How well do first-principles methods describe NaVO(PO4) (P21/c)?

Volume: calculated: r2SCAN+U 10.99 Å³/atom; r2SCAN 10.98 Å³/atom | experiment: 11.10 Å³/atom (293 K, diffraction)